{"compound": "IrMn3", "space_group": "P63/mmc", "method": "GGA-PBE", "lattice constant a [Å]": 5.166, "lattice constant c [Å]": 4.042, "density [g/cm³]": 12.69, "mean distance to the nearest neighbour [Å]": 2.460, "shortest distance between two atoms [Å]": 2.425, "measured": "IrMn3 (L12 (AuCu3 type), Pm-3m): density 11070 kg/m³"}
{"compound": "AsGa2In2Sb3", "space_group": "R3m", "system": "point defect Zn_In (site 2 of 2), 1 out of 8", "method": "r²SCAN", "lattice constant a [Å]": 4.366, "lattice constant c [Å]": 43.44, "mean distance from the doped site to its 4 nearest neighbours [Å]": 2.613, "change in volume per atom [%]": -1.968}
{"compound": "MoN2W", "space_group": "P63/mmc", "system": "point defect S_N, 1 out of 16", "method": "GGA-PBEsol", "lattice constant a [Å]": 2.866, "lattice constant c [Å]": 11.48, "mean distance from the doped site to its 6 nearest neighbours [Å]": 2.296, "change in volume per atom [%]": 2.699}
{"compound": "KBiF6 (potassium hexafluorobismuthate(V))", "space_group": "Ia-3", "method": "GGA-PBE", "lattice constant a [Å]": 10.64, "measured": "a = 10.34 Å (diffraction)"}
{"compound": "As4Sc3Th", "space_group": "Pm-3m", "method": "r²SCAN", "lattice constant a [Å]": 5.679}
{"compound": "TaSiC2", "space_group": "R3m", "method": "GGA-PBE", "lattice constant a [Å]": 3.212, "lattice constant c [Å]": 16.70, "density [g/cm³]": 7.784, "mean distance to the nearest neighbour [Å]": 1.969, "shortest distance between two atoms [Å]": 1.930}
{"compound": "O5TaV", "space_group": "Pmc21", "method": "GGA-PBE", "lattice constant a [Å]": 3.463, "lattice constant b [Å]": 5.519, "lattice constant c [Å]": 11.82, "density [g/cm³]": 4.585, "mean distance to the nearest neighbour [Å]": 1.791, "mean distance from Ta to its 5 nearest neighbours [Å]": 1.947}
{"compound": "In8S3Se5", "system": "nanosheet", "method": "GGA-PBE", "lattice constant a [Å]": 4.008, "lattice constant b [Å]": 13.87, "mean distance to the nearest neighbour [Å]": 2.604, "height between the outermost atoms [Å]": 5.481, "mean distance from In to its 4 nearest neighbours [Å]": 2.674}
{"compound": "Ag3Cu5O4", "space_group": "Pm", "system": "point defect N_O (next to 1 Cu), 25% N substitution", "method": "GGA-PBEsol", "lattice constant a [Å]": 4.408, "lattice constant b [Å]": 6.356, "lattice constant c [Å]": 6.058, "mean distance from the doped site to its nearest neighbour [Å]": 1.780, "change in volume per atom [%]": -1.166}
{"compound": "In2N4ScY", "space_group": "R3m", "system": "point defect O_N (next to 3 In and 3 Sc), 6.25% O substitution", "method": "GGA-PBEsol", "lattice constant a [Å]": 3.304, "lattice constant c [Å]": 32.08, "mean distance from the doped site to its 6 nearest neighbours [Å]": 2.353, "change in volume per atom [%]": -0.078}
{"compound": "Cd6MgSeTe6", "space_group": "Cm", "system": "point defect In_Cd (site 4 of 6), 8.33% In substitution", "method": "GGA-PBE", "lattice constant a [Å]": 20.19, "lattice constant b [Å]": 4.672, "lattice constant c [Å]": 11.35, "mean distance from the doped site to its 4 nearest neighbours [Å]": 2.882, "change in volume per atom [%]": 1.305}
{"compound": "HfS4Zr", "space_group": "P-3m1", "method": "PBE+D3(BJ)", "lattice constant a [Å]": 3.617, "lattice constant c [Å]": 22.95}
{"compound": "rhombohedral gallium(III) fluoride", "method": "GGA-PBE", "lattice constant a [Å]": 5.114, "lattice constant c [Å]": 13.27, "density [g/cm³]": 4.201, "mean distance to the nearest neighbour [Å]": 1.921, "mean distance from Ga to its 6 nearest neighbours [Å]": 1.921, "measured": "a = 5.012, c = 12.99 Å (293 K, diffraction), density 4.47 g/cm³ (rhombohedral)"}
{"compound": "AgLaPb5", "space_group": "P4/mmm", "system": "point defect Zr_La, 1 out of 4", "method": "GGA-PBEsol", "lattice constant a [Å]": 4.888, "lattice constant c [Å]": 8.275, "mean distance from the doped site to its 12 nearest neighbours [Å]": 3.370, "change in volume per atom [%]": -1.457}
{"compound": "B20 ruthenium monosilicide", "method": "GGA-PBE", "lattice constant a [Å]": 4.735, "measured": "a = 4.703 Å (FeSi type)"}
{"compound": "InGa5P3As3", "space_group": "Pm", "method": "GGA-PBEsol", "lattice constant a [Å]": 6.892, "lattice constant b [Å]": 3.974, "lattice constant c [Å]": 9.734}
{"compound": "AlAu3LaSi", "space_group": "P2/m", "method": "GGA-PBE", "lattice constant a [Å]": 5.401, "lattice constant b [Å]": 4.465, "lattice constant c [Å]": 5.625, "density [g/cm³]": 10.83, "mean distance to the nearest neighbour [Å]": 2.791, "mean distance from Si to its 8 nearest neighbours [Å]": 2.746}
{"compound": "Sc2Ge2S5", "space_group": "P-3m1", "system": "Cl substituting for S (next to 3 Ge and 3 Sc), 1 in 20", "method": "rev-vdW-DF2", "remark": "doubtful: the cells may differ in a second way, such as a distortion that only some of them made, so their differences needn't come from the stated change", "lattice constant a [Å]": 3.747, "lattice constant c [Å]": 15.56, "mean distance from the doped site to its 6 nearest neighbours [Å]": 2.874, "change in volume per atom [%]": 1.714}
{"compound": "C5Ti4W", "space_group": "R-3m", "system": "point defect N_C (site 3 of 3), 20% N substitution", "method": "GGA-PBE", "lattice constant a [Å]": 3.058, "lattice constant c [Å]": 37.65, "mean distance from the doped site to its 6 nearest neighbours [Å]": 2.194, "change in volume per atom [%]": -0.615}
{"compound": "CdNiTi", "space_group": "P-62m", "method": "GGA-PBEsol", "lattice constant a [Å]": 7.430, "lattice constant c [Å]": 2.804}
{"compound": "rock-salt yttrium monoantimonide", "system": "point defect La_Y, 1 out of 16", "method": "GGA-PBEsol", "lattice constant a [Å]": 6.142, "mean distance from the doped site to its 6 nearest neighbours [Å]": 3.129, "change in volume per atom [%]": 1.101}
{"compound": "Bi3SbTe6", "system": "I substituting for Te (site 3 of 6) in a sheet, 1 in 12", "method": "GGA-PBE", "lattice constant a [Å]": 4.493, "lattice constant b [Å]": 7.679, "height between the outermost atoms [Å]": 7.541, "mean distance from the doped site to its 6 nearest neighbours [Å]": 3.382, "change in area per atom [%]": 2.991}
{"compound": "HfSiO4 (hafnium(IV) silicate)", "space_group": "P63mc", "method": "r²SCAN", "lattice constant a [Å]": 5.802, "lattice constant c [Å]": 9.446, "density [g/cm³]": 3.263, "mean distance to the nearest neighbour [Å]": 1.671, "shortest distance between two atoms [Å]": 1.618, "measured": "HfSiO4 (hafnon, zircon type, I41/amd): density 6.976 g/cm³ (from X-ray cell)"}
{"compound": "NbO4Ti", "space_group": "Pmn21", "method": "GGA-PBEsol", "lattice constant a [Å]": 2.946, "lattice constant b [Å]": 9.469, "lattice constant c [Å]": 4.736, "density [g/cm³]": 5.146, "mean distance to the nearest neighbour [Å]": 1.971, "mean distance from Nb to its 6 nearest neighbours [Å]": 2.027}